First-principles data

compound; space group; system; theory; remark; result; expt.
Si4CSn3; No. 25; +1% biaxial strain in the (001) plane; r²SCAN; -; "near-Fermi-level density of states (DOS, window half-width ≈ 0.2 eV) 0.122 states/eV per atom; E_strained − E_unstrained 1.638 meV/atom; ⟨σ∥⟩ (tension positive) 1.201 GPa"; -
Fe7Ni3; No. 12; -1% uniaxial strain along [001]; HSE; -; theoretical electronic band gap 0.00 eV; -
zircon-type LuPO4; I41/amd; -; DD-PBE0; -; theoretical electronic band gap 9.24 eV; band gap = 8.3 eV
Ba2OsBiO6; No. 148; -; r²SCAN; doubtful: the cell is unstable against strain in DFT; "elastic tensor component C11 167.6 GPa; elastic tensor component C12 158.4 GPa; elastic tensor component C13 105.7 GPa; elastic tensor component C33 189.1 GPa; elastic tensor component C44 30.26 GPa"; -
RuO4; C2/c; +2% biaxial strain in the (001) plane; rev-vdW-DF2; -; "E_strained − E_unstrained 0.210 meV/atom; ⟨σ∥⟩ (tension positive) 0.441 GPa"; -
Sc3Au2Ga4; C2/m; -; SevenNet-0 (machine-learned potential); -; lowest zone-center optical phonon frequency (negative if imaginary) 29.17 cm⁻¹; -
TiPdGe; Pnma; -1% biaxial strain in the (100) plane; MACE-MPA-0 (machine-learned potential); -; volume 15.6 Å3/atom; unstrained TiPdGe (P-62m): volume = 15.52 Å³/atom (293 K, diffraction)
WHf2VO8; No. 10; on the lattice of WTi2VO8; r²SCAN; -; "nearest-neighbor distance averaged over all atoms 1.945 Å; avg. NN distance at the Hf site (6 neighbors) 2.024 Å"; -
Xe (xenon); No. 225; -; rVV10; -; B0 6 GPa; Xe (solid, Fm-3m): bulk modulus = 3.65 GPa (0 K, from data up to 2 GPa, piston displacement)
La3Au2; I4/mmm; -; GGA-PBEsol; -; "crystal density 9.954 g/cc; nearest-neighbor distance averaged over all atoms 3.164 Å; lattice parameter a 3.773 Å; avg. NN distance at the Au site (8 neighbors) 3.206 Å"; -
MgCd2Hg2Te5; No. 12; at 4 GPa; GGA-PBEsol; -; near-Fermi-level density of states (DOS, window half-width ≈ 0.2 eV) 0.408 states/eV per atom; -
TiWMoSe6; No. 156; -; rVV10; -; lowest zone-center optical phonon frequency (negative if imaginary) 19.13 cm⁻¹; -
CrPd2Ag; No. 123; at 4 GPa; r²SCAN; -; net magnetization 0.94 μ_B/atom; -
V2WO8; P1; -; LDA; -; theoretical electronic band gap 0.30 eV; -
Pb4SSe2Te; No. 160; -; PET-MAD-S 1.6 (machine-learned potential); without LO-TO splitting; top zone-centre optical mode 204 cm⁻¹; -
HfTiNi2Si2; No. 160; -; GGA-PBEsol; -; B0 169 GPa; -